{"formula": "copper zinc fluoride (CuZnF3)", "sg": "Cmcm", "case": "under 16 GPa", "xc": "PBE", "volume [Å³/atom]": 10.1}
{"formula": "Pd2Na", "sg": "P63/mmc", "xc": "PET-MAD-S 1.6 (machine-learned potential)", "volume [Å³/atom]": 17.7}
{"formula": "indium gallium aluminum nitride (InGaAlN3)", "sg": "P3m1", "xc": "RPBE", "volume [Å³/atom]": 13.0}
{"formula": "Re2S3Se", "sg": "P3m1", "xc": "PBE+D3(BJ)", "volume [Å³/atom]": 17.3}
{"formula": "ordered Sc0.5Al0.5N", "sg": "I4_1/amd", "case": "biaxially strained by -0.8% in the (001) plane", "xc": "PBEsol", "volume [Å³/atom]": 9.8}
{"formula": "Ge1 N2 O1 Si1", "sg": "P2_1", "case": "biaxially strained by -1% in the (100) plane", "xc": "LDA", "volume [Å³/atom]": 12.5}
{"formula": "strontium lead zirconium oxide (Sr2PbZrO6)", "sg": "Fm-3m", "xc": "PBE", "volume [Å³/atom]": 15.2}
{"formula": "yttrium indium fluoride (YInF6)", "sg": "P4/mmm", "case": "biaxially strained by +0.75% in the (110) plane", "xc": "r2SCAN+SOC", "volume [Å³/atom]": 19.3}
{"formula": "K2 Nb1 O6 Sb1", "sg": "P4/mmm", "xc": "PET-MAD-S 1.6+D3(BJ) (machine-learned potential)", "volume [Å³/atom]": 12.5}
{"formula": "copper titanium oxide (CuTiO2)", "sg": "R-3m", "case": "biaxially strained by +4.5% in the (0001) plane", "xc": "PET-OMat-S (machine-learned potential)", "volume [Å³/atom]": 12.2}
{"formula": "ZB GaAs", "case": "biaxially strained by +1% in the (110) plane", "xc": "PBEsol", "volume [Å³/atom]": 23.0, "lab value": "unstrained GaAs (F-43m): volume 22.59 Å³/atom (diffraction)"}
{"formula": "tungsten molybdenum selenide (W2MoSe9)", "sg": "Cmmm", "xc": "PET-OMAD-S (machine-learned potential)", "volume [Å³/atom]": 31.4}
{"formula": "tantalum molybdenum sulfide (TaMoS4)", "sg": "P-6m2", "case": "under 3 GPa", "xc": "PBE+D3(BJ)", "volume [Å³/atom]": 17.2}
{"formula": "HfSi2O6", "sg": "C2", "xc": "PET-OMAD-S (machine-learned potential)", "volume [Å³/atom]": 15.5}
{"formula": "Ti2CS MAX phase", "xc": "PET-OMAD-S (machine-learned potential)", "volume [Å³/atom]": 12.1, "lab value": "volume 12.49 Å³/atom (diffraction)"}
{"formula": "Pb2ZrHfO6", "sg": "P4/mmm", "xc": "PBE", "volume [Å³/atom]": 14.5}
{"formula": "monoclinic CoGe", "case": "biaxially strained by +2.4% in the (001) plane", "xc": "PET-MAD-S 1.6 (machine-learned potential)", "volume [Å³/atom]": 13.4}
{"formula": "NiAl7", "sg": "I4/mmm", "case": "+3.6% biaxial strain in the (001) plane", "xc": "MEAM (force field)", "volume [Å³/atom]": 15.7}
{"formula": "lithium vanadium oxide (LiVO3)", "sg": "R-3", "xc": "PBEsol", "volume [Å³/atom]": 9.6}
{"formula": "indium lead selenide (InPbSe2)", "sg": "P4/mmm", "xc": "AM05", "volume [Å³/atom]": 26.9}
{"formula": "ordered In0.5Ga0.5N", "sg": "P-4m2", "xc": "PBEsol", "volume [Å³/atom]": 13.3}
{"formula": "calcium zirconium carbide (CaZrC4)", "sg": "P2/m", "case": "ordered P-1 structure with 67% unlike-atom pairs", "xc": "PBEsol", "volume [Å³/atom]": 12.4}
{"formula": "copper gold bromide (CuAuBr2)", "sg": "R-3m", "xc": "PET-OMat-S (machine-learned potential)", "volume [Å³/atom]": 21.8}
{"formula": "gallium aluminum oxide (GaAlO3)", "sg": "Cm", "case": "biaxially strained by +2% in the (001) plane", "xc": "PBEsol", "volume [Å³/atom]": 10.3}